Compound, Symmetry, Method, Remark, Result, measured
Zn3Hf4O9F4, R3, HSE06, -, formation energy -3.0 eV/atom, -
CaGeI4, C2/m, r2SCAN+rVV10, -, volume 38 Å³/atom, -
TlCsO2, R-3m, r2SCAN, -, computed least direct gap 1.57 eV, -
CrBeBO4, C2/m, PBE, -, bulk modulus 214 GPa, -
BeRbAs, C2/m, r2SCAN+rVV10, -, computed least direct gap 1.64 eV, -
Be2Ir2U, I4/mmm, r2SCAN, -, density 14.52 g/cm³; energy above competing phases 17 meV/atom; cohesive energy 6.08 eV/atom; states at Fermi level 0.70 per eV per atom, -
lanthanum titanium oxynitride, P-3m1, r2SCAN, -, volume 12 Å³/atom, -
MoTaBa2O6, Pmma, r2SCAN, -, density 7.82 g/cm³; energy above competing phases 22 meV/atom; cohesive energy 6.43 eV/atom, -
VTbB4, Cmmm, PBE, -, formation energy -0.7 eV/atom, -
VScGe, P4/nmm, PBEsol, the magnetic order is undecided, largest atomic moment 0.11 μB; magnetisation 0.07 T; size of the spin polarisation at Fermi level 3 %; lead of parallel spins over the best other order 1 meV per magnetic atom, -
NaH2AsO4, P21/c, r2SCAN+rVV10, -, shear modulus 72 GPa; Young's modulus 175 GPa, -
rubidium hexabromoantimonate(IV), Fm-3m, r2SCAN+rVV10, -, density 4.30 g/cm³; energy above competing phases -25 meV/atom; cohesive energy 2.75 eV/atom; states at Fermi level 0.34 per eV per atom, -
Pd2LaGe2, I4/mmm, r2SCAN, -, density 8.48 g/cm³; energy above competing phases -26 meV/atom; cohesive energy 4.86 eV/atom; states at Fermi level 0.52 per eV per atom, -
chalcopyrite beryllium silicon nitride, -, r2SCANh, -, volume 8 Å³/atom, BeSiN2 (Pna21): volume 8.36 Å³/atom (diffraction)
Ac2O2Te, I4/mmm, an optimally tuned hybrid (PBE-based), -, tuned share of exact exchange at short range 34.9 %; spread of the Wannier function that it's tuned on 3.60 Å², -
antimony(III) oxyfluoride, Pca21, r2SCAN, -, volume 16 Å³/atom, SbOF (Pnma): volume 16.62 Å³/atom (diffraction)
V2Mg3O5, R-3m, r2SCAN, -, formation energy -2.7 eV/atom, -
Ti2LiCl6, Fdd2, PBE, -, density 2.56 g/cm³; energy above competing phases 48 meV/atom; cohesive energy 3.94 eV/atom, -
MoSbTe2, P-3m1, r2SCAN+D4, -, net magnetic moment 0.0 μB/atom, -
CoMnO5P, C2/c, r2SCAN+rVV10, -, density 4.35 g/cm³; energy above competing phases 8 meV/atom; cohesive energy 5.36 eV/atom, -
Zr2Ni3Si4, Cmce, r2SCAN, -, mismatch between the filled Ni d states and palladium's 0.42 eV, -
Tc4Cu3AcO12, Im-3, "PBEsol, quasi-harmonic to first order", -, mean linear thermal expansion at 300 K by PBEsol 7.8 10⁻⁶/K; mean linear thermal expansion from 300 to 1000 K by PBEsol 9.1 10⁻⁶/K; mean Grüneisen parameter at 300 K by PBEsol 1.53, -
TiCrO4, I-4m2, r2SCAN+rVV10, -, density 4.17 g/cm³; cohesive energy 6.06 eV/atom; states at Fermi level 0.18 per eV per atom, -
YHgTl, P-3m1, r2SCAN, -, volume 26 Å³/atom, -